First-principles data

| Formula | Symmetry | System | Functional | Remark | Result | experiment |
|---|---|---|---|---|---|---|
| ordered Hf0.25Zr0.75CoPdIn | P-43m | in the unit cell of HfZr3Co4Ni4In4 | r2SCAN meta-GGA | - | mean distance to the nearest neighbour 2.716 Å; mean distance from the Pd site to its 8 nearest neighbours 2.724 Å | - |
| Hf2V | C2/m | - | HSE06 hybrid DFT | - | density of states within about 0.2 eV of the Fermi level 0.537 states/eV per atom | - |
| Mn8Sn | I4/mmm | - | PET-OMat-S (machine-learned potential) | - | lowest optical phonon at the zone centre (negative if imaginary) 122.8 cm⁻¹ | - |
| WMnFeGa | P4222 | - | MACE-MPA-0 (machine-learned potential) | - | energy of formation -0.05 eV per atom | - |
| Nb2WMo4 | Fmm2 | - | r2SCAN meta-GGA | - | volume 16.3 Å³ per atom | - |
| Nb2V2PdIn | Cmm2 | - | r2SCAN meta-GGA | - | density of states within about 0.4 eV of the Fermi level 0.758 states/eV per atom | - |
| LaNbO4 | I41/amd | - | DD-r2SCANH | - | computed band gap 6.91 eV | LaNbO4 (monoclinic fergusonite, C2/c): band gap = 4.35 eV (powder, UV-vis diffuse reflectance) |
| Cd3MgS2Te2 | Pmm2 | -0.8% biaxial strain in the (100) plane | DFT (PBEsol) | - | mean electron mass 0.10 electron masses | - |
| ordered Al0.5Ga0.5 | Cmcm | - | SG4 | - | volume 17.9 Å³ per atom | - |
| C6H18N8O6S2 | P-1 | -3.6% (001) biaxial strain, out-of-plane dimension fixed | r2SCAN+D3(BJ) | doubtful | hole mass (harmonic mean over directions) 6.342 m_e | - |
| Ti4IrRh3As4 | P-43m | - | MN15-L | - | hole mass (harmonic mean over directions) 0.539 m_e | - |
| C6H8I2N2Ni | P2/c | - | rVV10 | doubtful | hole mass (harmonic mean over directions) 3.433 m_e | - |
| Cs2PbF2Br4 | C2/m | - | vdW-DF-cx | - | computed band gap 0.61 eV | - |
| Rb3OsS4 | I4/mmm | - | DFT (PBEsol) | - | net moment 0.08 μB per atom | - |
| KV2S2O | P4/mmm | +1.6% biaxial strain in the (001) plane, other dimensions held | HSE03 | - | computed band gap 0.00 eV | - |
| C4H6O2S2 | P-1 | - | r2SCAN+D3(BJ) | - | volume 10.5 Å³ per atom | volume = 10.92 Å³/atom (153 K, diffraction) |